DFT results

compound; symmetry; theory; V/N [Å³ per atom]; lab value
ZrSc4N5; P6_3/mmc; r²SCAN; 12; -
SnCd3Li2P4; I-42m; r²SCAN+rVV10; 21; -
ScCu3O6; Ia-3; r²SCAN+U; 12; -
Al2GaC; P6_3/mmc; r²SCAN; 13; -
AlGa3N4; Pmn2_1; HSE; 11; -
W3InTe3; P6_3/m; r²SCAN+rVV10; 26; -
Pt3Mn; I4/mmm; r²SCAN; 15; Pt3Mn (Pm-3m): volume = 14.83 Å³/atom (diffraction)
MnPd6Bi; R-3m; r²SCAN; 16; -
Nb5Se4; I4/m; r²SCAN; 19; -
tetragonal WSi2; I4/mmm; MS2; 13; volume = 13.48 Å³/atom (diffraction)
ZnV2N; Cmcm; GGA-PBEsol; 11; -
NiN2O6; C2/c; r²SCAN+U+rVV10; 13; NiN2O6 (Pa-3): volume = 10.85 Å³/atom (diffraction)